Computed values

Within DFT-PBEsol, monoclinic GaNaRb2I4 in P2/m (constrained to the K2NaGaI4 lattice) is found to have a wavenumber of the lowest-lying optical phonon at the Brillouin zone centre (negative if imaginary) of 23.35 cm^-1, an average high-frequency dielectric constant of 4.005 and a mean long-wavelength refractive index of 2.001.
Within DFT-r2SCAN, trigonal Zn2BeCdS4 in P3m1 (constrained to the MgBeZn2S4 lattice) is found to have a wavenumber of the lowest-lying optical phonon at the Brillouin zone centre (negative if imaginary) of 40.29 cm^-1.
Within DFT-PBEsol, Ti3NbMoGe3 in P4mm is found to have a cell volume per atom of 15.9 Å^3/atom.
Within WC, zincblende SiGe (remark: without LO-TO splitting) is found to have a maximum zone-center phonon frequency (no LO-TO splitting) of 409 cm^-1. In the lab, Si0.5Ge0.5 (diamond-type random alloy, Fd-3m) shows a highest zone-centre phonon of 490 cm⁻¹ (film, 300 K, Raman scattering).
Within DFT-PBEsol, rhombohedral LaK2RbBr6 in R3 is found to have a wavenumber of the lowest-lying optical phonon at the Brillouin zone centre (negative if imaginary) of 34.39 cm^-1, an average high-frequency dielectric constant of 2.728, a mean long-wavelength refractive index of 1.652 and an optical birefringence (extraordinary minus ordinary) of -0.002.
Within PET-MAD-S 1.6 (machine-learned potential), tetragonal Ga5SbAs4 in I-4m2 is found to have a cell volume per atom of 24.0 Å^3/atom.
Within DFT-r2SCAN, rhombohedral Au2InSb in R-3m (+2.4% axial strain along [1-100] at fixed cross-section) is found to have a wavenumber of the lowest-lying optical phonon at the Brillouin zone centre (negative if imaginary) of 71.12 cm^-1.
hexagonal zinc telluride in P6_3mc (biaxial ε∥ = +1.2%, (0001) plane) was studied in DFT-PBEsol, where its computed lowest direct band-gap energy E_dir equals 1.252 eV. Experiment gives ZnTe (P63mc) a band gap of 2.3 eV (nanostructure, micro-photoluminescence of single nanowires at room temperature).
orthorhombic HfSr2O4 in Pbam (+3% (001) biaxial strain, out-of-plane dimension fixed) was studied in DFT-HSE06, where its computed band gap Eg equals 4.93 eV.
hexagonal Ni2TiGe in P6_3/mmc was studied in MACE-MPA-0 (machine-learned potential), where its c44 equals 60.30 GPa, its Poisson's ratio (Voigt–Reuss–Hill average) equals 0.303, its longitudinal wave speed cL in a polycrystal equals 6.083 km s⁻¹, its shear sound speed (polycrystalline) equals 3.236 km s⁻¹ and its elastic Debye temperature θD equals 455.0 K.
Within OFR2, cubic RuMn2Cr in Fm-3m (constrained to the CrMn2Ni lattice) (remark: doubtful) is found to have a magnetization M of 1.00 μB per atom.
trigonal SnMgTeO6 in P312 was studied in DFT-PBEsol, where its cell volume per atom equals 11.8 Å^3/atom.
Within DFT-HSE06, cubic SnCuAgZr in F-43m (remark: without LO-TO splitting) is found to have a maximum zone-center phonon frequency (no LO-TO splitting) of 159 cm^-1.
Within PET-OMAD-S (machine-learned potential), hexagonal Ti5Mg in P-6m2 (under 15 GPa) is found to have a wavenumber of the lowest-lying optical phonon at the Brillouin zone centre (negative if imaginary) of 27.61 cm^-1.
Within revTPSS, TaTiCN in Pmn21 is found to have a mean density of states in a window of roughly ±0.2 eV centred on EF of 0.281 states/eV per atom.
TiPtRu2 in P4/mmm was studied in DFT-HSE06, where its mean density of states in a window of roughly ±0.2 eV centred on EF equals 0.802 states/eV per atom, its mean Fermi velocity ⟨vF⟩ equals 5.007 10⁵ m/s, its arithmetic mean of the Voigt and Reuss shear moduli equals 151.3 GPa, its Hill-averaged Young's modulus equals 385.1 GPa, its c11 equals 430.3 GPa and its c12 equals 193.4 GPa.